Simulation summary

NbRhCuIn (F-43m) | vdW-DF-cx (remark: doubtful: the gap is so narrow that the bands may be crossed or inverted) | calculated VBM–CBM gap 0.1 eV
Sn6Au3NiPd2 (110) (#12), thickness t = 12.1 Å | HSE | calculated VBM–CBM gap 0.0 eV
AgSc3CdMg (#139) | HSE | calculated VBM–CBM gap 0.0 eV
Pd3VTi4 (110) (#123), thickness t = 8.1 Å | HSE12 | calculated VBM–CBM gap 0.0 eV
PbO2 (#87) | TASK | calculated VBM–CBM gap 1.0 eV [lab value: PbO2 (β, P42/mnm): optical gap = 1.7 eV]
PbTe (11-20) (#194), thickness t = 13.5 Å | GGA-PBEsol | calculated VBM–CBM gap 0.4 eV [lab value: bulk PbTe (cubic, Fm-3m): band gap = 0.31 eV (298 K)]
KAsSeO6 (11-20) (#149), thickness t = 7.3 Å | HSE12s | calculated VBM–CBM gap 4.6 eV
Rb2ZrBr5Cl (I4mm) | HSE | calculated VBM–CBM gap 3.9 eV
Mn2YGeSi, slab model of the (100) surface, around 8 angstroms thick, outermost manganese swapped out for iron | HSE | calculated VBM–CBM gap 0.0 eV
MoNb7 (100) (#139), thickness t = 9.2 Å | r²SCAN | calculated VBM–CBM gap 0.0 eV
Bi2Se2Te (#71) | HISS+SOC | calculated VBM–CBM gap 0.5 eV [lab value: Bi2Se2Te (alloy, R-3m): band gap = 0.25 eV (ARPES at 10-80 K)]
MnRbP (100) (#129), thickness t = 13.4 Å | HSE12s | calculated VBM–CBM gap 0.0 eV
Pd4AuSn (C2/m), (100) surface, 12.5 Å film | HSE | calculated VBM–CBM gap 0.0 eV
Co2Pt2Cu3 (C2/m) | GGA-PBEsol | calculated VBM–CBM gap 0.0 eV
SrVZnF6 (P312), (11-20) surface, 8.1 Å film | HSE | calculated VBM–CBM gap 2.7 eV
FeLaCN (#129) | N12-SX | calculated VBM–CBM gap 0.0 eV
CuRh2W (100) (#139), thickness t = 3.9 Å | HSE | calculated VBM–CBM gap 0.0 eV
In4Pt (#125) | HSE | calculated VBM–CBM gap 0.0 eV
AlZn3Ag3 (0001) (#176), thickness t = 6.7 Å | GGA-PBEsol | calculated VBM–CBM gap 0.0 eV
Ba5Sr2Au2 (P-3m1), (11-20) surface, 4.5 Å film | HSE | calculated VBM–CBM gap 0.0 eV
HgP2 (100) (#33), thickness t = 14.7 Å | HISS | calculated VBM–CBM gap 2.1 eV
InAg2Au (#119) | WC | calculated VBM–CBM gap 0.0 eV
Ag8Au, slab model of the (110) surface, ≈12-Å-thick layer, film plane {100} in the underlying cubic frame, outermost Ag exchanged for In | HSE | calculated VBM–CBM gap 0.0 eV
SnVHf2Se8 (#10) | PBEsol+DMFT (remark: not the ground state; doubtful: the cells may differ in a second way, such as a distortion that only some of them made, so their differences needn't come from the stated change) | calculated VBM–CBM gap 0.0 eV